Computed values

crystal, space group, functional, volume per atom [Å3/atom], experiment
CrSI, P42/mmc, r2SCAN+rVV10, 24.1, -
double perovskite K2NaAlH6, -, HSE06+D3, 12.2, -
SiAsH, "P3m1, #156", DFT-r2SCAN, 20.6, -
CaMo2Al20, "Fd-3m, #227", DFT-r2SCAN, 16.6, -
Rb2NbVO6, "P21/m, #11", DFT-r2SCAN, 17.9, -
TiH4As2O9, I4, DFT-r2SCAN, 10.7, -
K2GeAs2, "Ibam, #72", r2SCAN+rVV10, 30.2, volume 30.58 Å³/atom (diffraction)
CaPtN, "Amm2, #38", r2SCAN+rVV10, 17.7, -